Calculated properties

manganese bismuth telluride (MnBi2Te4), Ge atom occupying a Mn lattice site (Ge_Mn) in a sheet, 1 in 4; DFT (LDA); net spin moment of the cell: 15 μB; largest spin moment on one atom: 4.272 μB
Th2SbN2 (I4/mmm), Sn substituting for Sb, under -2% of biaxial strain in the (001) plane, 1 in 5; r2SCAN+SOC (remark: doubtful: it includes the strain energy of another functional's geometry); substitution energy: 0.86 eV
cubic GeTe; DFT-PBEsol; formation energy: -0.09 eV per atom [expt.: GeTe (R3m): formation enthalpy -7.8 kcal/mol (298 K)]
indium gallium phosphide (In2GaP3) (P3m1), (11-20)-oriented surface, 4.1 Å film; DFT-PBEsol; electron affinity: 3.72 eV
SiO2 (C2221), (110)-oriented surface, 12.9 Å film; DFT-PBEsol; electron affinity: 4.44 eV [expt.: SiO2 (phase not stated): electron affinity 0.9 eV]
scandium indium nitride (ScInN2), thin film exposing the (11-20) face, about 7 Å thick, with Y for the outermost Sc; HSEsol; ionization potential: 4.76 eV
iron aluminum fluoride (FeAlF5) (Immm), (100)-oriented surface, 9.0 Å film; DFT-PBEsol; ionization potential: 4.42 eV
sulvanite-type Cu3TaS4 (P-43m), neutral F interstitial, 32-atom cell; DFT-PBEsol; calculated widest gap near the Fermi level: 1.818 eV; calculated gap between filled and empty levels: 0.000 eV [expt.: undoped Cu3TaS4 (P-43m): optical gap 2.7 eV (at an unstated temperature, by optical absorption)]